Calculated properties

CaO6PbSn2 (P4/mmm, tetragonal) was studied in DFT-PBEsol, where its formation energy equals -1.8 eV per atom. Within DFT-PBE, AlGa2N3 (P3m1, trigonal) is found to have a volume of 11 Å³ per atom. Within EAM (force field), Al6AuCo (P-6m2, hexagonal) (remark: without LO-TO splitting) is found to have a highest zone-center phonon of 271 cm⁻¹. Within PBE+D3(BJ), AsPTe3 (C2/m, monoclinic) is found to have a mean distance from the Te site to its 3 nearest neighbours of 2.755 Å. Within SCAN, V2N (P42/mnm) is found to have a formation energy of -1.0 eV per atom. Experiment gives V2N (P-31m) a formation enthalpy of -264.5 kJ/mol (298 K). Within GFN1-xTB (tight binding), C4PbSi3 (P3m1, trigonal) (+0.75% uniaxial deformation along [11-20]) is found to have a lowest optical phonon at the zone centre (negative if imaginary) of 91.48 cm⁻¹. Within PET-OMat-S (machine-learned potential), Ru2TaW (Pmmm, orthorhombic) is found to have a bulk modulus of 265 GPa. Al4S2SeTe (P3m1, trigonal) was studied in DFT (r2SCAN) (remark: doubtful: it includes the strain energy of another functional's geometry), where its formation energy equals -0.8 eV per atom. Cr3FeO6 (R3, rhombohedral) (biaxially strained by -3% in the (0001) plane) was studied in rigid-ion Morse (force field), where its volume equals 9 Å³ per atom. Within optB88-vdW, Al2LaO6Y (P-3m1, trigonal) is found to have a hole mass (harmonic mean over directions) of 1.681 m_e. Within DFT (LDA), W (Fm-3m) is found to have a volume of 16 Å³ per atom. Experiment gives W (Im-3m) a volume of 15.85 Å³/atom (298 K, diffraction). Within DFT-PBEsol, RuSi (ruthenium monosilicide) (P6_3/mmc, hexagonal) (input structure: wurtzite (B4)) is found to have a formation energy of 0.0 eV per atom. Experimentally, RuSi (phase not stated) has a formation enthalpy of -67 kJ/mol (298 K). Within PBE+D3(BJ), Br3Cl5Zr2 (P1, triclinic) (biaxially strained by -1% in the (001) plane) is found to have a longest distance from Zr to its first shell of neighbours of 2.821 Å and a strain normal to the (001) plane of 0.865 %. Within SevenNet-0 (machine-learned potential), GeHfRh (P-62m, hexagonal) (biaxially strained by -2% in the (0001) plane) is found to have a volume of 17 Å³ per atom. Within DFT-PBEsol, GaN2Sc (P-4m2, tetragonal) ([100] axis strained by +4.5%, remaining dimensions unchanged) is found to have an electron effective mass of 0.28 electron masses. Within DFT (r2SCAN), cubic lutetium dihydride (biaxially strained by -1% in the (001) plane) is found to have a density of 9.491 g/cm³, a mean distance to the nearest neighbour of 2.159 Å, a shortest distance from H to its first shell of neighbours of 2.159 Å, a longest distance from H to its first shell of neighbours of 2.159 Å and a strain normal to the (001) plane of 0.881 %. In the lab, unstrained LuH2 (fluorite, Fm-3m) shows a density of 9.22 g/cm³. Within optB88-vdW, KFeF3 (P4/mmm) is found to have a calculated band gap of 0.0 eV. Within DFT-PBEsol, GdPd3 (Pm-3m, cubic) (biaxially strained by +1.6% in the (110) plane) (remark: doubtful) is found to have a density of states within about 0.2 eV of the Fermi level of 0.438 states/eV per atom and a spin polarisation near the Fermi level of -2.56 %. Within DFT (LDA), CuO (cupric oxide) (P6_3mc, hexagonal) is found to have an elastic Debye temperature of 290.1 K. Experimentally, CuO (C2/c) has a Debye temperature of 390 K (calorimetric, low-temperature heat capacity). Within MACE-MPA-0 (machine-learned potential), CoMnNiPd (Pmm2, orthorhombic) (biaxially strained by -1% in the (001) plane) is found to have a volume of 13 Å³ per atom. Within r2SCAN+rVV10, theophrastite (H2NiO2) (0.5 GPa) is found to have a change in volume of -0.709 %. Ge3N16Si9 (P1, triclinic) was studied in PET-OMat-S (machine-learned potential), where its volume equals 11 Å³ per atom. Within GFN1-xTB (tight binding), zinc-blende GeSi is found to have a shear modulus (Hill average) of 39.21 GPa, a Young's modulus (Hill average) of 100.5 GPa, an elastic constant C11 of 114.5 GPa, an elastic constant C12 of 57.29 GPa and an elastic constant C44 of 48.43 GPa. Within DFT-PBEsol, C2Ge2Si3Zr (Pmm2, orthorhombic) is found to have a calculated band gap of 0.0 eV.